First-principles data

Formula	Symmetry	System	Method	Computed band gap [eV]	experiment
B2 LaZn	-	-	DFT (r2SCAN)	0.00	band gap = 0 eV (B2, a metal, no gap)
orthorhombic CsCu5S3	-	-	hybrid DFT (HSE06)	1.17	band gap = 1.41 eV (UV-vis diffuse reflectance)
monoclinic Ga2GeS5	No. 8	-	DFT (r2SCAN)	0.29	-
wurtzite InSb	No. 186	-	HSE06+D3	0.62	InSb (F-43m): band gap = 0.17 eV (298 K, direct)
orthorhombic SiNCl	No. 59	-	hybrid DFT (HSE06)	4.20	-
rhombohedral Ba2NF	No. 166	-	hybrid DFT (HSE06)	1.86	-
hexagonal MgAl2P2	No. 194	-	hybrid DFT (HSE06)	0.24	-
orthorhombic Cs2TiO3	No. 64	-	DFT (r2SCAN)	4.44	-
tetragonal NaTlTe	No. 129	-	hybrid DFT (HSE06)	1.72	-
trigonal Na2TeCl6	No. 162	-	r²SCAN+rVV10	3.09	-
hexagonal AlTa2N3	No. 194	-	hybrid DFT (HSE06)	0.00	-
hexagonal CsInO2	No. 194	-	hybrid DFT (HSE06)	3.58	-
tetragonal AlTaO4	No. 109	-	G0W0 with spin-orbit coupling	4.88	-
tetragonal K6Zn2O5	No. 121	-	DFT (r2SCAN)	1.42	-
β-SeO2	-	start: r²SCAN	GW (G₀W₀@r²SCAN)	5.88	-
cubic TlBa2NbO6	No. 225	-	DFT (r2SCAN)	2.76	-